DFT results

Q: What does HSE give for Be4Se3S in P-43m?
A: The formation energy from the elements is -1.0 eV atom⁻¹.

Q: What does r²SCAN give for monoclinic CoCu4Ge in P21/m, #11?
A: The net magnetic moment μ is 0.0 μB/atom.

Q: What does r²SCANh give for monoclinic Ag23Br8CuS8 in Cm, #8?
A: The theoretical lowest direct bandgap is 1.70 eV, the theoretical band gap in the presence of spin-orbit coupling is 1.48 eV, the ρ is 6.45 g/cc and the formation energy with respect to competing phases is 15 meV/atom.

Q: What does r²SCAN give for tetragonal In4SSe5 in I-4m2, #119?
A: The net magnetic moment μ is 0.0 μB/atom.

Q: What does HSE give for Na3BO3 in P63/m?
A: The atomic volume is 12 Å3/atom.
When Na3BO3 (P21/c) is measured, the volume is 12.18 Å³/atom (diffraction).

Q: What does r²SCAN, harmonic give for Hf2Si3 in P-4m2?
A: The r2SCAN frequency of the lowest optical mode at Γ (negative values denote imaginary frequencies) is 89 cm-1, the r2SCAN maximum zone-center phonon frequency without the nonanalytic correction is 405 cm-1, the softest cell-doubling zone-boundary phonon in r2SCAN (imaginary frequencies given as negative) is 49 cm-1, the r2SCAN imaginary soft-mode frequency (most negative value, 0 if none) is 0 cm-1, the maximum phonon energy ħω_max (r²SCAN) is 426 cm-1 and the phonon DOS centroid (r2SCAN) is 226 cm-1.

Task: estimate the r²SCAN result for orthorhombic La3MnSi5 in Fdd2, #43.
Answer: net magnetic moment μ 0.4 μB/atom

Q: What does r²SCAN+U give for tetragonal Cu2O8Sr5 in I4/mmm, #139?
A: The compression modulus is 106 GPa.

Task: estimate the r²SCAN result for orthorhombic LuNi in Pnma, #62.
Answer: atomic volume 18 Å3/atom

Task: estimate the r²SCAN result for rhombohedral Ga2HfS2Se2 in R3m, #160.
Answer: compression modulus 25 GPa

Task: estimate the r²SCAN result for the (110) surface of Hf2Ni2AlSb in I-42d (no spin).
Answer: specific surface energy 2.1 J m⁻²

Q: What does DD-r²SCANH give for orthorhombic AlLi3P2 in Cmce, #64?
A: The smallest vertical gap relative to the band gap Eg, both from DD-r2SCANH is 0.00 eV.